Calculated properties

When SnRh2Ba (space group R-3m) is calculated with OFR2, the density of states within about 0.2 eV of the Fermi level is 0.730 states/eV per atom and the mean Fermi velocity is 4.190 10⁵ m/s.

We ran r2SCAN on TaSiGe (space group P3112) (-2.4% uniaxial strain along [0001]) and found that its density of states within about 0.2 eV of the Fermi level is 0.309 states/eV per atom, its energy relative to the unstrained cell is 12.58 meV/atom and its uniaxial stress, positive in tension is -11.38 GPa.

We ran HSE06 on PdPt4MgSb (space group P4/mmm) (+1.5% biaxial strain in the (001) plane) and found that its density of states within about 0.2 eV of the Fermi level is 0.274 states/eV per atom.

We ran r2SCAN on YIn2AlAs4 (space group I4/mmm) and found that its density of states within about 0.2 eV of the Fermi level is 0.324 states/eV per atom.

When ordered Cd0.5Zn0.5Te (space group Amm2) is calculated with OFR2, the density of states within about 0.2 eV of the Fermi level is 0.263 states/eV per atom and the mean Fermi velocity is 5.510 10⁵ m/s.

We ran r2SCAN on SnIn7Ba2 (space group P-4m2) (-0.5% uniaxial strain along [110]) (remark: doubtful) and found that its density of states within about 0.2 eV of the Fermi level is 0.259 states/eV per atom.

We ran MS2 on Zr2IrNiGe4 (space group Pm) (+3% uniaxial strain along [001]) and found that its density of states within about 0.2 eV of the Fermi level is 0.350 states/eV per atom.

When ordered Hf0.5Zr0.5IrCoIn (space group P-4m2) (-2.4% biaxial strain in the (001) plane) is calculated with r2SCAN, the density of states within about 0.2 eV of the Fermi level is 0.313 states/eV per atom, the spin polarisation near the Fermi level is 78.19 %, the largest spin moment on one atom is 1.368 μB, the orbital moment of the most magnetic element is 0.031 μB and the mean in-plane stress, positive in tension is -5.171 GPa.

We ran PBEsol on MoCr2C (space group Cmcm) (-1.5% uniaxial strain along [100]) and found that its density of states within about 0.2 eV of the Fermi level is 0.719 states/eV per atom, its energy relative to the unstrained cell is 2.570 meV/atom and its uniaxial stress, positive in tension is -5.311 GPa.

We ran N12 on Au2Mo (space group Cmcm) (on the lattice of MoPd2) and found that its density of states within about 0.2 eV of the Fermi level is 0.800 states/eV per atom.

When FePt5 (space group C2/m) (+2% biaxial strain in the (100) plane) is calculated with r2SCAN, the density of states within about 0.2 eV of the Fermi level is 0.833 states/eV per atom, the spin polarisation near the Fermi level is -19.50 % and the largest spin moment on one atom is 3.443 μB.

We ran PBEsol on Bi2Cu2AuNi3 (space group Amm2) and found that its density of states within about 0.2 eV of the Fermi level is 0.611 states/eV per atom.

We ran TASK on Co2Fe5 (space group C2/m) and found that its density of states within about 0.2 eV of the Fermi level is 0.363 states/eV per atom, its spin polarisation near the Fermi level is -35.50 % and its largest spin moment on one atom is 2.806 μB.

We ran PBEsol on CaBa2N2 (space group I4/mmm) and found that its density of states within about 0.2 eV of the Fermi level is 0.893 states/eV per atom.

When Cu6Rh (space group R-3m) is calculated with LDA, the density of states within about 0.2 eV of the Fermi level is 0.361 states/eV per atom.

We ran PBEsol on Ni2CaAs2 (space group P4/nmm) (-4.5% biaxial strain in the (001) plane, other dimensions held) (remark: doubtful: the k-mesh, or the interpolation on it, may be too coarse) and found that its density of states within about 0.2 eV of the Fermi level is 0.530 states/eV per atom.

When ZrTi4Ir (space group C2/m) (+0.75% biaxial strain in the (001) plane) is calculated with LDA, the density of states within about 0.2 eV of the Fermi level is 1.188 states/eV per atom.

We ran WC on L12 GaFe3 (-0.75% uniaxial strain along [111]) and found that its density of states within about 0.2 eV of the Fermi level is 0.496 states/eV per atom, its mean Fermi velocity is 2.770 10⁵ m/s, its spin polarisation near the Fermi level is -20.15 % and its largest spin moment on one atom is 2.335 μB. As measured, unstrained GaFe3 (Fm-3m) has an ordered moment of 2.5 μB (for Fe).

We ran HSE06+D3(BJ) on 1T-zirconium ditelluride (-0.8% uniaxial strain along [1-100]) and found that its density of states within about 0.2 eV of the Fermi level is 0.145 states/eV per atom.

We ran PBEsol on YFe2O (space group Imma) (-1.5% uniaxial strain along [010], other dimensions held) and found that its density of states within about 0.2 eV of the Fermi level is 0.519 states/eV per atom, its spin polarisation near the Fermi level is -43.84 %, its largest spin moment on one atom is 0.936 μB and its uniaxial stress, positive in tension is -7.419 GPa.

We ran WC on B2 CuTi (space group Pm-3m) and found that its density of states within about 0.2 eV of the Fermi level is 0.895 states/eV per atom, its mean Fermi velocity is 2.856 10⁵ m/s, its spin polarisation near the Fermi level is 1.34 % and its largest spin moment on one atom is 0.564 μB.

When Co3Fe2Mn (space group C2/m) is calculated with PBEsol (remark: doubtful), the density of states within about 0.2 eV of the Fermi level is 1.062 states/eV per atom.

We ran PBEsol on La2Au4Zn2AlGa (space group C222) (+1.8% shear strain between [100] and [010]) (remark: doubtful: the k-mesh, or the interpolation on it, may be too coarse) and found that its density of states within about 0.2 eV of the Fermi level is 0.632 states/eV per atom.

When Sc2Rh4ZnPb (space group R-3m) is calculated with rev-vdW-DF2, the density of states within about 0.2 eV of the Fermi level is 0.240 states/eV per atom.

When ZrTi2V6 (space group C2/m) is calculated with r2SCAN (remark: doubtful: the cell may not be fully relaxed), the density of states within about 0.2 eV of the Fermi level is 1.465 states/eV per atom.

When Sc4BiTe2Se (space group I4/mmm) is calculated with r2SCAN, the density of states within about 0.2 eV of the Fermi level is 0.545 states/eV per atom.

We ran r2SCAN on ZnCu2Pt6 (space group Fmmm) and found that its density of states within about 0.2 eV of the Fermi level is 0.834 states/eV per atom, its shear modulus (Hill average) is 72.18 GPa, its Young's modulus (Hill average) is 196.0 GPa, its Poisson's ratio (Hill average) is 0.358, its longitudinal speed of sound in a polycrystal is 4.291 km/s and its transverse speed of sound in a polycrystal is 2.020 km/s.

We ran AM05 on Nb2VCr (space group P4/mmm) and found that its density of states within about 0.2 eV of the Fermi level is 1.375 states/eV per atom and its mean Fermi velocity is 4.039 10⁵ m/s.

When Ag7Cu (space group Fmmm) is calculated with TM, the density of states within about 0.2 eV of the Fermi level is 0.277 states/eV per atom.

When W2Zr3 (space group I4/mmm) (-1.6% uniaxial strain along [001]) is calculated with r2SCAN, the density of states within about 0.2 eV of the Fermi level is 1.392 states/eV per atom, the energy relative to the unstrained cell is 1.083 meV/atom and the uniaxial stress, positive in tension is -1.013 GPa.

When Bi4Cd5Sr (space group P-3m1) (-0.5% uniaxial strain along [11-20]) is calculated with SOGGA, the density of states within about 0.2 eV of the Fermi level is 0.273 states/eV per atom.

We ran r2SCAN on Bi2NiFeZr4 (space group Pm) and found that its density of states within about 0.2 eV of the Fermi level is 0.704 states/eV per atom.